[r²SCAN] rock-salt vanadium(II) oxide (Fm-3m) (remark: in its own antiferromagnetic order): magnetic moment per atom = 0.0 Bohr magnetons per atom
[GGA-PBE] strontium dioxide (SrO2) (I4/mmm): a = 3.566 Å, unit cell dimension c = 6.815 Å [lab value: a = 3.56, c = 6.56 Å (C11 type)]
[PET-OMATPES (a learned potential that was trained on r2SCAN), at its own relaxed structure and not DFT's] rutile zinc(II) fluoride: mean atomic volume = 12 Å3/atom [lab value: volume 11.56 Å³/atom (293 K, diffraction)]
[GGA-PBE] fluorite CdF2 (Fm-3m): a = 5.481 Å [lab value: a = 5.388 Å]